{"compound": "Mg₂AuAg", "space_group": "Fm3̄m", "system": "biaxially strained by -1.5% in the (111) plane", "method": "DFT (LDA)", "remark": "doubtful", "strain-induced change in total energy [meV atom⁻¹]": 4.990}
{"compound": "PbGa₂O₄", "space_group": "Cc", "method": "DFT (LDA)", "remark": "doubtful", "hole effective mass (harmonic mean over directions) [m_0]": 2.181}
{"compound": "InGa2P3", "space_group": "P63mc", "method": "PBEsol+D3(BJ)", "remark": "doubtful: it includes the strain energy of another functional's geometry", "heat of formation [eV atom⁻¹]": -0.24}
{"compound": "WTeMo₂O₁₂", "space_group": "P4", "system": "biaxially strained by -2.25% in the (100) plane", "method": "PET-OMat-S (machine-learned potential)", "average volume per atom [Å³ per atom]": 13.2}
{"compound": "wurtzite aluminum antimonide", "system": "at a pressure of 0.5 GPa", "method": "PET-OMat-S (machine-learned potential)", "average volume per atom [Å³ per atom]": 29.9, "experiment": "AlSb (F-43m) at ambient pressure: volume = 28.86 Å³/atom (diffraction)"}
{"compound": "Pd2GeSi", "space_group": "Pmc21", "method": "MACE-MPA-0 (machine-learned potential)", "remark": "without LO-TO splitting", "highest optical phonon frequency at Γ [1/cm]": 298}
{"compound": "BiTiO₃", "space_group": "P4mm", "method": "MACE-MPA-0 (machine-learned potential)", "remark": "doubtful: it includes the strain energy of another functional's geometry", "heat of formation [eV atom⁻¹]": -2.15}
{"compound": "CoPt₂NiAl₄", "space_group": "I4mm", "method": "optB88-vdW", "magnetization M [μB/atom]": 0.07}
{"compound": "tetragonal lanthanum oxyfluoride", "method": "DFT-PBE", "calculated band gap E_g [eV]": 4.43}
{"compound": "SnS₂ (tin disulfide)", "system": "nanosheet", "method": "MACE-MPA-0 (machine-learned potential)", "remark": "without LO-TO splitting", "highest optical phonon frequency at Γ [1/cm]": 319}
{"compound": "BiInSb₂Te₆", "space_group": "R3m", "system": "at a pressure of 2 GPa", "method": "PBE+D3(BJ)", "average volume per atom [Å³ per atom]": 30.3}
{"compound": "Zr₂GeSiO₈", "space_group": "I4̄", "system": "[110] axis strained uniaxially by -2.4%", "method": "MACE-MPA-0+D3(BJ) (machine-learned potential)", "strain-induced change in total energy [meV atom⁻¹]": 5.294, "σ (uniaxial, tension positive) [GPa]": -6.795}
{"compound": "rock-salt indium nitride", "space_group": "Fm3̄m", "method": "SevenNet-l3i5 (machine-learned potential)", "bulk modulus K [GPa]": 154, "experiment": "bulk modulus = 170 GPa (rocksalt)"}
{"compound": "M-type LuTaO4", "space_group": "C2/c", "method": "DFT-PBEsol", "calculated band gap E_g [eV]": 3.89}
{"compound": "NiHfO₃", "space_group": "R3c", "method": "SevenNet-l3i5 (machine-learned potential)", "VRH shear modulus G [GPa]": 71.06, "VRH-averaged elastic modulus E [GPa]": 187.8, "Hill-averaged Poisson ratio": 0.322, "aggregate compressional wave velocity V_P [km s⁻¹]": 5.710, "polycrystalline transverse sound velocity [km s⁻¹]": 2.928, "Θ_D (elastic) [K]": 433.5}
{"compound": "KLiTa₂O₆", "space_group": "R3", "system": "+1.5% biaxial strain parallel to (0001), zero out-of-plane strain", "method": "DFT-HSE06", "calculated direct band gap [eV]": 4.057}
{"compound": "AlB₇N₈", "space_group": "Fmm2", "method": "GFN1-xTB (tight binding)", "remark": "doubtful: it relaxed to a cell whose proportions differ from the given one's by over 8%", "CBM effective mass [m_0]": 1.27}
{"compound": "CoNiSi₄", "space_group": "C2/m", "method": "DFT (LDA)", "average volume per atom [Å³ per atom]": 12.3}
{"compound": "Ga₄PN₂Sb", "space_group": "I4̄2m", "method": "PET-OMAD-S (machine-learned potential)", "elastic stiffness coefficient c44 [GPa]": 55.66, "Hill-averaged Poisson ratio": 0.281, "H_V (empirical estimate) [GPa]": 7.606, "aggregate compressional wave velocity V_P [km s⁻¹]": 5.416, "polycrystalline transverse sound velocity [km s⁻¹]": 2.989, "Θ_D (elastic) [K]": 386.2}
{"compound": "TaNb", "space_group": "Cmmm", "system": "+0.75% shear strain between [010] and [001]", "method": "SevenNet-l3i5 (machine-learned potential)", "frequency of the lowest Γ-point optical mode (negative values denote imaginary frequencies) [1/cm]": 99.77}
{"compound": "Li2PbGa", "space_group": "P4/mmm", "method": "PBE+D3", "average volume per atom [Å³ per atom]": 18.5}
{"compound": "Ge₂PBr", "system": "nanosheet, in-plane strain: -2%, biaxial", "method": "DFT (LDA)", "hole effective mass (harmonic mean over directions) [m_0]": 0.267, "strain-induced change in total energy [meV atom⁻¹]": 5.367, "avg. in-plane σ_2D (tension > 0) [N/m]": -2.218}
{"compound": "La₃AlO₆", "space_group": "R3̄", "method": "SevenNet-0 (machine-learned potential)", "average volume per atom [Å³ per atom]": 15.5}
{"compound": "trigonal tellurium", "system": "[112̄0] axis strained uniaxially by +1.6%", "method": "PBEsol+D3", "frequency of the lowest Γ-point optical mode (negative values denote imaginary frequencies) [1/cm]": 76.83}
{"compound": "PdAu", "space_group": "R3̄m", "method": "DFT-PBEsol", "average Fermi velocity [10⁵ m/s]": 5.026}
{"compound": "HfTiS₂Se₂", "system": "nanosheet, uniaxial ε = +0.5% along the shortest lattice translation", "method": "PW91", "electron affinity χ [eV]": 5.45}
{"compound": "BaSr₂P₂O₈", "space_group": "R3̄m", "system": "biaxially strained by +3% in the (0001) plane", "method": "SevenNet-l3i5+D3(BJ) (machine-learned potential)", "average volume per atom [Å³ per atom]": 14.0}
{"compound": "TiPtSe₄", "space_group": "P2₁/m", "method": "DFT (LDA)", "average volume per atom [Å³ per atom]": 20.6}
{"compound": "SnSiO₄", "space_group": "C2", "system": "[001] axis strained uniaxially by +2%", "method": "HSE06@PBE", "calculated band gap E_g [eV]": 4.79}
{"compound": "Mg₃Pd₃As₄", "space_group": "P4̄3m", "system": "[111] axis strained uniaxially by +0.8%", "method": "MACE-MPA-0 (machine-learned potential)", "strain-induced change in total energy [meV atom⁻¹]": -0.283, "σ (uniaxial, tension positive) [GPa]": -0.447}
{"compound": "Zr3Co3Ge2Si", "space_group": "P-6", "method": "DFT-PBE", "remark": "doubtful: it includes the strain energy of another functional's geometry", "heat of formation [eV atom⁻¹]": -0.68}
{"compound": "CsSn4As3", "space_group": "P4/mmm", "method": "DFT-PBE", "heat of formation [eV atom⁻¹]": -0.07}